Computed values

r2SCAN+D3(BJ)+SOC run on Ti2RuMoN2 (Imm2) finished: N(E) within ~0.2 eV of EF = 0.349 states/eV per atom
RS-DDH run on Cs2TeCl4IBr (I4mm) finished: calculated E_gap = 3.46 eV
PET-MAD-S 1.6 (machine-learned potential) run on YCuTe2 (P-3m1) finished: V/N = 26.0 Å³/atom
r2SCAN run on InAl3PAs3 (Pmm2), [010] axis strained uniaxially by -3% (remark: without LO-TO splitting) finished: maximum zone-center phonon frequency (no LO-TO splitting) = 432 1/cm
PBEsol run on BeCd3Te4 (I-42m) finished: ΔHf = -0.36 eV/atom
LDA run on Al2ZnGeN4 (I-4) finished: ΔHf = -1.16 eV/atom
r2SCAN run on Na2BF5 (I41/amd) finished: relative permittivity εr (electronic contribution, averaged over directions) = 1.685, n_avg (long-wavelength limit, mean over directions) = 1.298, double refraction (ne − no) = -0.009
r2SCAN run on TiTaMoRu3 (P3m1) finished: V/N = 15.0 Å³/atom
r2SCAN run on Ta2Se (P4/nmm), biaxial ε∥ = +1%, (001) plane finished: N(E) within ~0.2 eV of EF = 0.567 states/eV per atom
r2SCAN run on CsCdBi (P4/nmm) finished: calculated density = 6.391 g cm⁻³, average nearest-neighbor distance = 3.331 Å, a-axis length = 5.095 Å, lattice parameter c = 9.096 Å, Bi-site bond length averaged over the 4 nearest neighbours = 3.068 Å
HSE12s run on MoPt2Ag (P4/mmm) finished: V/N = 15.5 Å³/atom
optB88-vdW run on epsilon-dititanium nitride (P42/mnm) finished: V/N = 12.4 Å³/atom; vs measured: volume 12.37 Å³/atom (diffraction)
PBEsol run on ZrPtSi2 (R-3m) finished: θD from the mean sound velocity = 344.9 K
PET-OMat-S (machine-learned potential) run on Cs2LiGaCl6 (P-3m1) finished: modulus of rigidity (Hill average) = 5.24 GPa, aggregate Young's modulus Y (VRH) = 13.62 GPa, stiffness matrix element C11 = 21.72 GPa, stiffness matrix element C12 = 7.99 GPa, stiffness matrix element C13 = 2.44 GPa, stiffness matrix element C33 = 33.11 GPa
r2SCAN+rVV10 run on PtMnTe4 (P2/m) (remark: not the ground state) finished: lowest optical phonon frequency at Γ (imaginary shown as negative) = 69.35 1/cm
PET-OMat-S (machine-learned potential) run on ScHfN (P-6m2) finished: modulus of rigidity (Hill average) = 67.08 GPa, aggregate Young's modulus Y (VRH) = 170.8 GPa, stiffness matrix element C11 = 276.1 GPa, stiffness matrix element C12 = 80.67 GPa, stiffness matrix element C13 = 50.09 GPa, stiffness matrix element C33 = 227.4 GPa
PET-MAD-S 1.6 (machine-learned potential) run on KMgBi (P4/nmm), pressure: 2 GPa finished: lowest optical phonon frequency at Γ (imaginary shown as negative) = 61.58 1/cm, isotropic average of the lattice thermal conductivity tensor at room temperature = 4.414 W/(m·K), basal-plane (⊥ c) lattice thermal conductivity at room temperature = 5.532 W/(m·K), κph ∥ c at room temperature = 2.177 W/(m·K), mean κ_lat of the monoisotopic crystal at room temperature = 4.483 W/(m·K); vs measured: KMgBi (P4/nmm) at ambient pressure: thermal conductivity 3.4 W/(m K) (single crystal, in the basal plane, 300 K, steady-state heater and sink), thermal conductivity 0.929 W/(m K) (single crystal, along c, 300 K, steady-state heater and sink)
rMGGAC run on Li2AlBS4 (I-4) (remark: doubtful) finished: hole eff. mass (directional harmonic avg.) = 0.661 mₑ
HSE06 run on WAlO4 (C2/m), -1% biaxial strain in the (010) plane finished: lowest optical phonon frequency at Γ (imaginary shown as negative) = 154.0 1/cm
LDA run on BiBr3 (C2/m), +1% biaxial strain in the (001) plane finished: E_strain = 0.624 meV/atom, mean in-plane stress σ∥ (positive = tensile) = 0.314 GPa
M08-SO run on LiTiRuBi (F-43m), using the LiTiRuSb cell parameters finished: calculated direct gap Eg,dir = 4.356 eV
MACE-MPA-0 (machine-learned potential) run on LaTiPt2Al (I-4m2) finished: ΔHf = -1.02 eV/atom
HSE06+BSE run on ferruccite (NaBF4) (Cmcm) finished: ground-state direct-exciton binding energy = 2.344 eV, spectral position of the lowest-energy bright exciton = 8.848 eV, BSE refractive index at 589 nm = 1.346; vs measured: refractive index 1.3012 (orthorhombic, at 589 nm, middle principal value)
r2SCAN run on MgPt3O6 (Cmmm) (remark: without LO-TO splitting) finished: maximum zone-center phonon frequency (no LO-TO splitting) = 739 1/cm
LAK run on HgBe4Se4Te (Imm2) finished: calculated E_gap = 2.03 eV
r2SCAN run on Sn2Si3 (Imm2), pressure: 1.5 GPa finished: maximum distance from Si to its first-shell neighbors = 2.574 Å, ΔV/V0 = -2.067 %
HSE06 run on Sc2InAlN4 (P2/m) finished: ΔHf = -1.23 eV/atom
PBEsol+U run on Au2MnZrSe4 (Fmm2) finished: highest spin moment of any atom = 4.443 μB
LDA run on Ti3ReNi2 (P4/mmm) finished: calculated E_gap = 0.00 eV
r2SCAN run on Cs3TaSe2Po2 (Fmm2) finished: ΔHf = -1.08 eV/atom
LDA run on NbMoRu (P4/nmm) finished: V/N = 15.4 Å³/atom
HSE06 run on WGeSi (I4mm) finished: V/N = 14.1 Å³/atom